First-principles data

LaRhGe (space group P6₃/mmc), (11-20) facet, film thickness 4.2 Å / HSEsol / calculated Eg: 0.00 eV
ordered Hf₀.₂₅Ti₀.₇₅S₀.₅SeTe₀.₅ (space group Cm) / vdW-DF-C09 / calculated Eg: 0.00 eV
SrAuAs (space group P63/mmc), (11-20) surface, 4.5 Å film / HSE06 hybrid DFT / calculated Eg: 1.28 eV
YAgTe₂ (space group P-42₁m) / HSE06 hybrid DFT / calculated Eg: 1.49 eV
TiSnS4 (space group P21/c), (001) surface, 12.2 Å film / r²SCAN+SOC / calculated Eg: 0.25 eV
AuCoO₂ (space group R-3m), (11-20) facet, film thickness 12.9 Å / HSE06 hybrid DFT / calculated Eg: 0.68 eV
K₂OsO₂Cl₄ (space group I4/mmm), (101) facet, film thickness 21.7 Å / r²SCAN+SOC (remark: doubtful: the cells may differ in a second way, such as a distortion that only some of them made, so their differences needn't come from the stated change) / calculated Eg: 1.97 eV
Cd₃SnS₂Te₂ (space group Pmm2) / vdW-DF-C09 / calculated Eg: 0.00 eV
FeCoPt₄Ni₄ (space group P4mm), (110) facet, film thickness 7.5 Å / HISS / calculated Eg: 0.00 eV
GeO (space group Pca2₁), 2D slab, 2 monolayers / HSEsol / calculated Eg: 3.15 eV
VMo₁₁ (space group Immm) / HSEsol / calculated Eg: 0.00 eV
VSCl (space group C2/m), 2D slab, 1-layer slab / r2SCAN meta-GGA (remark: doubtful: the cells may be in different spin or electronic states, so their differences needn't come from the stated change) / calculated Eg: 0.76 eV
ordered Cd₀.₂₅Hg₀.₇₅S₀.₅Te₀.₅ (space group Amm2) / GGA-PBEsol / calculated Eg: 0.00 eV
CdHfF₆, thin (001)-oriented layer, approximately 8 Å thick, with Br on the outermost F sites / HSE12s / calculated Eg: 4.70 eV
Ta₂VFe (space group Fm-3m), (110) facet, film thickness 10.8 Å / MS0 / calculated Eg: 0.00 eV
HfZr₂C₃, thin (10-10)-oriented layer, film thickness ~11 Å, {211}-oriented with respect to the parent cubic axes, Si in place of the outermost C / r2SCAN meta-GGA / calculated Eg: 0.00 eV
Mg4In4Sn (space group I4/mmm), (001) surface, 4.4 Å film / HSEsol / calculated Eg: 0.00 eV
HfSn₄S₉Se (space group Cm), 2D slab, 1-layer slab / rVV10 / calculated Eg: 0.43 eV
Sc4PtCu2Ga (space group R-3m), (10-10) surface, 5.3 Å film / GGA-PBEsol / calculated Eg: 0.00 eV
BaCaZnIn (space group F-43m) / HSE06 hybrid DFT / calculated Eg: 0.00 eV
Zr₃NbBi, thin (001)-oriented layer, ≈11-Å-thick layer with the outermost Bi substituted by As, indices in the ordered crystal's lattice basis / HSE06 hybrid DFT / calculated Eg: 0.00 eV
Rb2CuCl2Br2 (space group Cmce), (001) surface, 3.6 Å film / HSE06 hybrid DFT / calculated Eg: 2.69 eV; vs measured: bulk Rb2CuCl2Br2 (Cmce): optical gap 1.88 eV (powder, called the band gap by the source)
NbPtGe (space group P2₁/m) / HSE06 hybrid DFT / calculated Eg: 0.00 eV; vs measured: NbPtGe (Pnma): band gap 0 eV (metallic, no gap)
PtSnSe (space group Pca21) / GLLB-SC / calculated Eg: 0.27 eV
ordered AgAlTe₀.₅Se₁.₅ (space group C2) / DD-r²SCANH / calculated Eg: 2.43 eV
Y₈InSe₄ (space group I4/m), (101) facet, film thickness 3.8 Å / HISS / calculated Eg: 0.00 eV
YRh₂Ga₂ (space group P4/nmm), (100) facet, film thickness 8.4 Å / HISS / calculated Eg: 0.00 eV
W3Te4, (10-11) film, about 14 Å thick / DFT-LDA / calculated Eg: 0.00 eV
Cd₄FeOSe₄ (space group I-4), (100) facet, film thickness 13.6 Å / HSE06 hybrid DFT (remark: doubtful) / calculated Eg: 0.90 eV
CaIn₂Ga₂ (space group I4/mmm), (100) facet, film thickness 6.8 Å / HISS / calculated Eg: 0.00 eV
Sr₂Ga₃ (space group Cmcm) / SOGGA / calculated Eg: 0.00 eV
FePdNi₃ (space group P-1), (001) facet, film thickness 10.7 Å / HSE06 hybrid DFT / calculated Eg: 0.00 eV